Computed values

| formula | space group | system | functional | remark | result | lab value |
|---|---|---|---|---|---|---|
| CaGa4O7 | C2/c | - | HSE06 | - | calculated widest gap near the Fermi level 4.452 eV; calculated gap between filled and empty levels 4.452 eV | - |
| SnS2 | I-42d | Sn-site Al (Al_{Sn}), 1-in-10 replacement | r2SCAN | - | calculated widest gap near the Fermi level 2.316 eV; calculated gap between filled and empty levels 0.000 eV | SnS2 (P-3m1): band gap = 2.1 eV (n-type) |
| ordered In0.4Al0.6Sb | Cm | In-site Hg (Hg_{In}), 1-in-6 replacement | HSE06 | - | calculated widest gap near the Fermi level 0.952 eV; calculated gap between filled and empty levels 0.000 eV | - |
| Cs2RbInI4 | P2/m | Mg substituting for In, 1 in 4 | HSE06 | - | calculated widest gap near the Fermi level 2.097 eV; calculated gap between filled and empty levels 1.191 eV; net spin moment of the cell 1 μB; largest spin moment on one atom 0.586 μB | - |
| P4N6O | Pnnm | - | PBE0 | - | calculated widest gap near the Fermi level 6.803 eV; calculated gap between filled and empty levels 6.803 eV | - |
| Ruddlesden-Popper Sr2TiO4 | I4/mmm | - | HSE06 | - | calculated widest gap near the Fermi level 3.498 eV; calculated gap between filled and empty levels 3.498 eV | band gap = 3.33 eV (Ruddlesden-Popper n=1 layered perovskite, tetragonal, powder, UV-Vis diffuse reflectance) |
| Ga3PAsSb | Cm | - | r²SCANh | - | calculated widest gap near the Fermi level 0.566 eV; calculated gap between filled and empty levels 0.566 eV | - |
| Sr-åkermanite (Sr2MgSi2O7) | P-421m | Sr-site Lu (Lu_{Sr}), 1-in-8 replacement | PBEsol+D3(BJ) | - | calculated widest gap near the Fermi level 4.390 eV; calculated gap between filled and empty levels 0.000 eV | undoped Sr2MgSi2O7 (P-421m): optical gap = 7.29 eV (powder, 10 K, host exciton peak in synchrotron VUV excitation spectrum) |
| Rb2PoBr6 | Fm-3m | Po-site Sb (Sb_{Po}), 1-in-4 replacement | DD-RSH-CAM | doubtful | calculated widest gap near the Fermi level 1.691 eV | - |
| Ca2SnO4 | Pbam | Ca-site Na (Na_{Ca}), 1-in-8 replacement | BLYP | - | calculated widest gap near the Fermi level 2.897 eV; calculated gap between filled and empty levels 0.000 eV | undoped Ca2SnO4 (Pbam): band gap = 5.05 eV |
| trigonal silver fulminate (AgNCO) | R-3 | Sb substituting for C, 1 in 6 | PBEsol | doubtful | calculated widest gap near the Fermi level 0.325 eV | - |
| La3LuO6 | R-3 | O-site Se (Se_{O}) (site 1 of 2), 1-in-24 replacement | HSE06 | - | calculated widest gap near the Fermi level 4.597 eV; calculated gap between filled and empty levels 4.597 eV | - |
| Li3ClI2 | Imm2 | I-site Te (Te_{I}), 1-in-10 replacement | HSE06 | - | calculated widest gap near the Fermi level 2.932 eV; calculated gap between filled and empty levels 1.645 eV; net spin moment of the cell 1 μB; largest spin moment on one atom 0.485 μB | - |
| ordered Hf0.6Zr0.4S1.8Te0.2 | - | S-site Sb (Sb_{S}) (site 3 of 9) in a sheet, 1-in-18 replacement | HSE06 | - | calculated widest gap near the Fermi level 0.344 eV; calculated gap between filled and empty levels 0.000 eV | - |
| In7P4Sb3 | P1 | - | HISS | - | calculated widest gap near the Fermi level 0.682 eV; calculated gap between filled and empty levels 0.682 eV | - |
| MnSb4Se7 | C2/m | - | BEEF-vdW | not the ground state | calculated widest gap near the Fermi level 0.293 eV; calculated gap between filled and empty levels 0.293 eV | - |